{"compound": "GaAl2As2Sb", "space_group": "I-4m2, No. 119", "system": "+1.5% uniaxial strain along [100]", "method": "HSE06", "calculated min. direct gap [eV]": 1.622}
{"compound": "CdZn3Se3Te", "space_group": "Cm", "method": "MN12-SX", "calculated min. direct gap [eV]": 1.239}
{"compound": "KAuS2", "space_group": "Pmmm, No. 47", "method": "PBE0", "calculated min. direct gap [eV]": 2.631}
{"compound": "MgAl2Se4", "space_group": "I-42m, No. 121", "system": "+3% biaxial strain in the (001) plane", "method": "QSGW", "calculated min. direct gap [eV]": 3.937}
{"compound": "scheelite-type calcium wolframate", "method": "mBJ", "calculated min. direct gap [eV]": 5.181}
{"compound": "GeTe2 (germanium ditelluride)", "space_group": "Fdd2, No. 43", "system": "+1.5% biaxial strain in the (001) plane", "method": "HSE06", "calculated min. direct gap [eV]": 1.475}
{"compound": "Mg2ScTaO6", "space_group": "R3, No. 146", "system": "+0.75% biaxial strain in the (0001) plane", "method": "HSE06", "calculated min. direct gap [eV]": 6.243}
{"compound": "MgAcGeBr", "space_group": "R-3m", "system": "at 1.5 GPa", "method": "HSE06+D3(BJ)", "calculated min. direct gap [eV]": 1.481}
{"compound": "half-Heusler ZrIrSb", "system": "on the lattice of ZrIrBi", "method": "HSE12", "calculated min. direct gap [eV]": 2.154, "measured": "unstrained ZrIrSb (F-43m): smallest direct gap = 1.9 eV (powder, diffuse reflectance)"}
{"compound": "Sc2InGaO6", "space_group": "P-3m1, No. 164", "system": "-3% uniaxial strain along [0001], other dimensions held", "method": "RS-DDH", "calculated min. direct gap [eV]": 4.249}
{"compound": "PbSn2ZnS4", "space_group": "Cm, No. 8", "method": "PBEsol+U", "calculated min. direct gap [eV]": 1.163}
{"compound": "AlSiTe3", "space_group": "C2/m, No. 12", "method": "r2SCAN0", "calculated min. direct gap [eV]": 2.652}
{"compound": "AuC2N3", "space_group": "Cmcm", "system": "+2.4% biaxial strain in the (001) plane", "method": "DD-RSH-CAM", "remark": "doubtful: the step to a band edge, which was taken from another method's bands, may not hold here", "calculated min. direct gap [eV]": 5.017}
{"compound": "TiZrSnS6", "space_group": "Cm, No. 8", "system": "-0.8% biaxial strain in the (001) plane", "method": "rVV10", "calculated min. direct gap [eV]": 0.662}
{"compound": "ordered Mg0.2Cd0.8O", "space_group": "I-4, No. 82", "system": "-0.75% uniaxial strain along [001]", "method": "LDA", "calculated min. direct gap [eV]": 0.190}
{"compound": "3R-silver aluminium oxide", "method": "HSE06", "calculated min. direct gap [eV]": 4.199}